First-principles data

Li2BaSi2 (I4/mmm, tetragonal) / PBE / mean atomic volume 22 Å^3/atom
Hf7Ti2N8Cl2 (P-3m1, trigonal), spin polarisation off / PBE / mean atomic volume 13 Å^3/atom
BaSrI4 (I41/amd, tetragonal) / r²SCAN+rVV10 / mean atomic volume 44 Å^3/atom
YAu2Ge2 (P4/nmm, tetragonal) / r²SCAN / mean atomic volume 20 Å^3/atom
Cs2GeSi (C2/c, monoclinic) / r²SCAN / mean atomic volume 40 Å^3/atom
Pa2SiO7 (I222, orthorhombic) / r²SCAN / mean atomic volume 15 Å^3/atom
C14 W2Co3Si / r²SCAN / mean atomic volume 12 Å^3/atom
Rh2FeSn (I4/mmm) / r²SCAN / mean atomic volume 15 Å^3/atom
Mn2CuAl (P4/nmm) / r²SCAN+rVV10 / mean atomic volume 13 Å^3/atom
Cs2MgBr4 (I4/mmm) / HSEsol / mean atomic volume 36 Å^3/atom
CaTl3 (Pm-3m, cubic) / r²SCAN / mean atomic volume 28 Å^3/atom; vs expt.: volume = 27.54 Å³/atom (diffraction)
CsBa2Co2F9 (R3m, rhombohedral) / r²SCAN / mean atomic volume 15 Å^3/atom